Simulation summary

compound; symmetry; functional; result; experiment
Rb2AgMnBr5; Cmc2_1; r2SCAN+U+rVV10; "largest spin moment within a sphere 4.49 μB; best other order less best altermagnet -8.8 meV per magnetic atom"; -
SrOsCl6; R-3m; r2SCAN+rVV10; largest spin moment within a sphere 1.15 μB; -
Sc4Co2RuGa; R-3m; r2SCAN; largest spin moment within a sphere 1.47 μB; -
Na2ZnNiF6; P21/c; r2SCAN+U; "largest spin moment within a sphere 1.75 μB; mean spin splitting in the top 1 eV of filled states 0.009 eV; mean spin splitting in the bottom 1 eV of empty states 0.003 eV; best other order less best altermagnet -0.1 meV per magnetic atom"; -
MnSeO3; P2_1/c; r2SCAN+U; "largest spin moment within a sphere 4.19 μB; best other order less best altermagnet -1.4 meV per magnetic atom"; MnSeO3 (Pnma): ordered moment 4.64 μB (for Mn, 2.6 K, neutron powder diffraction)
YMnRhGe2; I-4m2; r2SCAN; largest spin moment within a sphere 3.57 μB; -
Hf4VIn3; P4/mmm; r2SCAN; largest spin moment within a sphere 1.97 μB; -
CuCoF5; C2/c; r2SCAN+U; "largest spin moment within a sphere 3.11 μB; mean spin splitting in the top 1 eV of filled states 0.018 eV; mean spin splitting in the bottom 1 eV of empty states 0.012 eV; best other order less best altermagnet 8.0 meV per magnetic atom"; -